InSe, 2D sheet by HSE06 hybrid DFT -> computed VBM–CBM gap 2.48 eV
SnGeSb4S8 (C2/m, no. 12) by HSE06@PBE -> computed VBM–CBM gap 0.78 eV
Zn2Pb3S3Se2 (R3m, no. 160) by revTPSS -> computed direct gap E_g,dir 1.110 eV
AlIr2Ti (P4/mmm, no. 123) by GGA-PBE -> average volume per atom 14.5 Å3/atom
In3Sc4N7 (C2/m, no. 12), +2% [010] uniaxial strain, lateral dimensions fixed by GGA-PBE (remark: without LO-TO splitting) -> highest phonon wavenumber at q = 0 (without LO–TO splitting) 555 cm-1
Ga2PAs (Ima2, no. 46) by MACE-MPA-0 (machine-learned potential) -> heat of formation -0.39 eV per atom
VTiHf2O8 (Pm, no. 6), +1.5% isotropic strain within the (010) plane by GGA-PBEsol -> computed VBM–CBM gap 0.25 eV
Co3Dy2Si5 (C2/c, no. 15) by GGA-PBE -> unit-cell edge length a 10.75 Å, lattice parameter b 11.41 Å, c-axis length 5.497 Å, conventional unit cell angle β 118.7 °; vs experiment: a = 10.725, b = 11.41, c = 5.474 Å (diffraction, on the paper's own axes)
Li2Cd4PtNi (R-3m) by PET-OMat-S (machine-learned potential) -> average volume per atom 16.9 Å3/atom
SnIn2NiO6 (P-6m2, no. 187), +3.6% biaxial strain in (0001), no Poisson relaxation by PET-OMat-S (machine-learned potential) -> energy relative to the unstrained structure 33.89 meV per atom, mean in-plane normal stress in the tension-positive convention 10.47 GPa
LuCs3Br6 (Fm-3m, no. 225) by PET-OMAD-S (machine-learned potential) -> average volume per atom 43.6 Å3/atom
SnSiGe2 (I-42d, no. 122) by RPBE (remark: doubtful: the gap is so narrow that the bands may be crossed or inverted) -> computed VBM–CBM gap 0.10 eV